DFT results

compound  space group  theory  remark  result  expt.
1T-tin(IV) selenide  -  rev-vdW-DF2  -  lattice constant a 3.864 Å; c 6.094 Å  a = 3.83 Å (CdI2-type layered, single crystal, HRTEM)
LiSn2As2  R-3m  r²SCAN+rVV10  -  lattice constant a 3.986 Å; c 25.369 Å  -
indium(III) fluoride (InF$_{3}$)  R$\bar{3}$c  AM05  -  lattice constant a 5.585 Å; c 14.399 Å  a = 5.41, c = 14.377 Å (diffraction)
rock salt strontium telluride  Fm$\bar{3}$m  MS2  -  lattice constant a 6.681 Å  a = 6.66 Å (NaCl type, 298 K)
HoPt$_{3}$  Pm$\bar{3}$m  LAK  -  lattice constant a 4.145 Å  a = 4.058 Å (ordered Cu3Au type)
FeB-type titanium monosilicide  -  revTPSS  -  lattice constant a 6.461 Å; unit-cell edge length b 3.623 Å; c 4.975 Å  a = 6.55, b = 3.64, c = 4.99 Å (published cell of synthetic TiSi, on the paper's own axes)
CaBi2  Cmcm  r²SCAN+rVV10  -  lattice constant a 4.734 Å; unit-cell edge length b 17.195 Å; c 4.503 Å  a = 4.697, b = 17.069, c = 4.613 Å (diffraction, on the paper's own axes)
Ca$_{4}$Al$_{6}$WO$_{16}$  I$\bar{4}$3m  rev-vdW-DF2  -  lattice constant a 9.397 Å  a = 9.29 Å (diffraction)
CsMnBr3  P63/mmc  revPBE+D3  D3 may have made this false  lattice constant a 7.696 Å; c 6.423 Å  a = 7.618 Å (CsNiCl3 type)
ScAg$_{2}$  I4/mmm  B3LYP  -  lattice constant a 3.606 Å; c 9.026 Å  a = 3.519, c = 8.992 Å (MoSi2 type)
SrIn$_{2}$As$_{2}$  P6$_{3}$/mmc  optB88-vdW  -  lattice constant a 4.288 Å; c 18.197 Å  a = 4.222, c = 18.11 Å (hexagonal EuIn2P2 type, single crystal, 200 K, single-crystal X-ray diffraction)
AlCl3 (aluminum chloride)  C2/m  revPBE+D3  -  lattice constant a 5.921 Å; unit-cell edge length b 10.250 Å; c 6.112 Å; unit cell parameter beta 108.44 °  a = 5.914, b = 10.234, c = 6.148 Å (diffraction structure refinement, on the paper's own axes)
chalcopyrite zinc germanium arsenide  -  PBE0  -  lattice constant a 5.696 Å; c 11.196 Å  a = 5.672, c = 11.153 Å (chalcopyrite, 298 K)
ureyite (NaCrSi$_{2}$O$_{6}$)  -  r²SCAN+D4  -  lattice constant a 9.558 Å; unit-cell edge length b 8.682 Å; c 5.263 Å; unit cell parameter beta 107.61 °  a = 9.567, b = 8.695, c = 5.263 Å (10 K, neutron powder diffraction, on the paper's own axes)
MnGa$_{4}$  Im$\bar{3}$m  r²SCAN+rVV10  -  lattice constant a 5.548 Å  a = 5.596 Å (cubic PtHg4 type, 300 K, powder X-ray diffraction)
alpha-anhydrous borax  P$\bar{1}$  BEEF-vdW  -  lattice constant a 6.609 Å; unit-cell edge length b 8.727 Å; c 10.628 Å; lattice angle α 93.28 °; unit cell parameter beta 94.63 °; γ 90.79 °  -